Simulation summary

compound	space group	case	functional	cell volume per atom [A^3/atom]	lab value
B1 KF	-	-	SCAN	18.4	volume = 19.11 Å³/atom (diffraction)
Ga2AlAs3	#156	-	r2SCAN+D4	22.6	-
ordered W0.75Mo0.25Si2	#10	-	PET-OMAD-S (machine-learned potential)	13.3	-
Ag3In3SnSb	#6	-	PET-OMAD-S (machine-learned potential)	22.8	-
MoSSe	#187	+1% biaxial strain parallel to (0001)	MACE-MPA-0+D3(BJ) (machine-learned potential)	19.2	-
Li5HfP3	#15	-1.6% biaxial strain parallel to (001)	PBE	17.4	-
ordered Ca0.5Sr0.5NbO3	#123	-	MACE-MPA-0 (machine-learned potential)	13.4	-
rutile NiF2	#136	-	SevenNet-l3i5 (machine-learned potential)	11.5	volume = 11.11 Å³/atom (diffraction)
AlN	#225	at p = 3 GPa	PBE	8.3	AlN (P63mc) at ambient pressure: volume = 10.43 Å³/atom (diffraction)
LiBiCl4	#12	-	optB88-vdW	25.0	-
inverse perovskite La3InN	-	-	MACE-MPA-0 (machine-learned potential)	26.8	volume = 26.96 Å³/atom (diffraction)
GeSb2Se2Te2	#44	-	PBEsol	28.5	-